{"compound": "tetragonal Be₂GeSiN₄", "space_group": "I4̄", "method": "r²SCAN", "average volume per atom [A^3/atom]": 8.8}
{"compound": "(110)-oriented tetragonal ZrGaAlGe surface", "space_group": "I4̄m2", "method": "r²SCAN", "remark": "perhaps lowered by a distortion", "γ_surf [J m-2]": 1.14}
{"compound": "monoclinic Ca₂Ru₂Al₂B", "space_group": "C2/m", "method": "r²SCAN", "shear modulus [GPa]": 33, "E [GPa]": 86}
{"compound": "SiC", "space_group": "Aem2", "method": "HSE06", "calculated VBM–CBM gap [eV]": 3.23, "measured": "SiC (6H, P63mc): band gap = 3.03 eV"}
{"compound": "HfZrC", "space_group": "R3m", "method": "r²SCAN", "calculated VBM–CBM gap [eV]": 0.00}
{"compound": "RbNaGe2O5", "space_group": "P21", "method": "HSE06", "calculated VBM–CBM gap [eV]": 4.92}
{"compound": "SrBePF", "space_group": "P4/nmm", "method": "HSE06", "formation energy [eV atom⁻¹]": -2.04}
{"compound": "Nb5VGe5", "space_group": "I222", "system": "interstitial O", "method": "r²SCAN", "interstitial oxygen binding energy [eV]": 2.13, "effective volume of one added oxygen atom [Å3]": 9.8, "difference in total cell magnetic moment (with minus without one interstitial O atom) [μ_B]": 0.16}
{"compound": "K3NbTeS3", "space_group": "Pm", "method": "HSE06", "calculated smallest valence-to-conduction band separation at the same k-point [eV]": 2.47}
{"compound": "trigonal Ca₂₇SiC₂₆Se₉", "space_group": "P3m1", "method": "B3LYP", "calculated VBM–CBM gap [eV]": 2.29}
{"compound": "hexagonal close-packed Al", "method": "r²SCAN", "average volume per atom [A^3/atom]": 16.0, "measured": "Al (Fm-3m): volume = 16.41 Å³/atom (diffraction)"}
{"compound": "monoclinic B₂₃C₁₈N₂₃", "space_group": "Cm", "method": "r²SCAN", "formation energy [eV atom⁻¹]": -0.96}
{"compound": "monoclinic CoZrO₄", "space_group": "P2/c", "method": "r²SCAN", "density [g/cm^3]": 5.93, "ΔE vs. competing phases [meV/atom]": 128, "atomisation energy per atom [eV atom⁻¹]": 5.90}
{"compound": "monoclinic Gd₁₂Al₁₂O₃₅", "space_group": "Pm", "method": "r²SCAN", "remark": "the magnetic order is undecided", "maximum atomic magnetic moment μ_max [μ_B]": 6.89, "magnetization [T]": 0.00, "energetic preference for ferromagnetism over the lowest-lying alternative ordering [meV per magnetic atom]": -3}
{"compound": "(0001)-oriented rhombohedral Ta₃Au₂C₂ surface", "space_group": "R3̄m", "method": "r²SCAN", "r²SCAN adsorption energy E_ads of molecularly adsorbed H₂O [eV]": -0.28}
{"compound": "hexagonal V₂CP₂", "space_group": "P6₃/mmc", "method": "PBEsol", "density [g/cm^3]": 4.87, "ΔE vs. competing phases [meV/atom]": 174, "DOS at the Fermi level [per eV per atom]": 0.24}